When TiCoAl (I4mm) (-1.5% uniaxial strain along [001]) is calculated with DFT-r2SCAN, the density of electronic states g(E) within roughly 0.2 eV on either side of the Fermi level is 0.939 states/eV per atom, the mean carrier speed at the Fermi energy is 2.174 10⁵ m/s, the polarization-averaged intraband plasma energy is 3.338 eV, the basal-plane Drude plasma energy ħω_p is 3.238 eV, the bare c-axis plasma frequency ωp,c is 3.529 eV and the mean ρ0 × λ over crystal directions is 12.92 10⁻¹⁶ Ω m². When NiPtAl2 (P4/mmm) (-1.6% uniaxial strain along [001]) is calculated with DFT-PBEsol, the density of electronic states g(E) within roughly 0.2 eV on either side of the Fermi level is 0.401 states/eV per atom and the mean carrier speed at the Fermi energy is 6.882 10⁵ m/s. We ran GFN1-xTB (tight binding) on monoclinic Pb1 Si7 (Cm) and found that its density of electronic states g(E) within roughly 0.2 eV on either side of the Fermi level is 0.140 states/eV per atom. When 2H-TaSe2 (-0.8% uniaxial strain along [1-100]) is calculated with SCAN, the density of electronic states g(E) within roughly 0.2 eV on either side of the Fermi level is 0.781 states/eV per atom. When tetragonal As2 Cr3 O2 Sr2 (I-4m2) is calculated with DFT-HSE06, the density of electronic states g(E) within roughly 0.2 eV on either side of the Fermi level is 0.259 states/eV per atom, the spin polarisation near the Fermi level is 25.83 % and the highest spin moment of any atom is 3.670 μB. When As2 Cr3 O2 Sr2 (I4/mmm) is measured, the ordered moment is 2.19 μB (for Cr, 4 K, neutron powder diffraction). We ran MN15-L on orthorhombic Cu1 Nb1 Ni6 (Cmmm) (-1% biaxial strain in the (001) plane) and found that its density of electronic states g(E) within roughly 0.2 eV on either side of the Fermi level is 0.945 states/eV per atom. When orthorhombic Mo3 Ta1 (Immm) is calculated with MVS, the density of electronic states g(E) within roughly 0.2 eV on either side of the Fermi level is 0.431 states/eV per atom and the mean carrier speed at the Fermi energy is 7.476 10⁵ m/s. We ran r²SCAN+SOC on ZrCdAg2 (I-4m2) and found that its density of electronic states g(E) within roughly 0.2 eV on either side of the Fermi level is 0.403 states/eV per atom and its mean carrier speed at the Fermi energy is 5.034 10⁵ m/s. We ran MS2 on hexagonal close-packed Lu (+2% biaxial strain in the (11-20) plane) and found that its density of electronic states g(E) within roughly 0.2 eV on either side of the Fermi level is 1.742 states/eV per atom, its mean carrier speed at the Fermi energy is 2.847 10⁵ m/s, its strain energy is 5.584 meV atom⁻¹ and its average in-plane normal stress (+ tensile, − compressive) is 2.393 GPa. When tetragonal Mo1 Ta1 V6 (P4/mmm) is calculated with DFT-PBEsol, the density of electronic states g(E) within roughly 0.2 eV on either side of the Fermi level is 1.587 states/eV per atom. When rhombohedral Cu3 Pd4 (R3) is calculated with vdW-DF-cx, the density of electronic states g(E) within roughly 0.2 eV on either side of the Fermi level is 0.849 states/eV per atom. We ran DFT-r2SCAN on tetragonal O1 Pt1 Ti2 Zr1 (I4/mcm) and found that its density of electronic states g(E) within roughly 0.2 eV on either side of the Fermi level is 0.709 states/eV per atom. We ran DFT-PBEsol on AlSbAs2 (Cm) and found that its density of electronic states g(E) within roughly 0.2 eV on either side of the Fermi level is 0.213 states/eV per atom, its Hill shear modulus is 38.30 GPa, its isotropic Young's modulus in the Voigt–Reuss–Hill (VRH) scheme is 96.90 GPa, its polarization-averaged intraband plasma energy is 5.247 eV, its mean ρ0 × λ over crystal directions is 18.80 10⁻¹⁶ Ω m² and its Poisson's ratio (Voigt–Reuss–Hill average) is 0.265. We ran DFT-r2SCAN on orthorhombic Al1 Ca1 Si1 (Imma) and found that its density of electronic states g(E) within roughly 0.2 eV on either side of the Fermi level is 0.345 states/eV per atom, its polarization-averaged intraband plasma energy is 5.020 eV and its mean ρ0 × λ over crystal directions is 15.34 10⁻¹⁶ Ω m². We ran DFT-PBEsol on orthorhombic Mo1 Pt3 (Pmmn) (-1.6% biaxial strain in the (100) plane) and found that its density of electronic states g(E) within roughly 0.2 eV on either side of the Fermi level is 0.675 states/eV per atom, its strain energy is 14.02 meV atom⁻¹ and its average in-plane normal stress (+ tensile, − compressive) is -9.795 GPa. We ran DFT-HSE06 on cubic Cr1 Fe1 V2 (Fm-3m) and found that its density of electronic states g(E) within roughly 0.2 eV on either side of the Fermi level is 0.226 states/eV per atom and its mean carrier speed at the Fermi energy is 4.195 10⁵ m/s.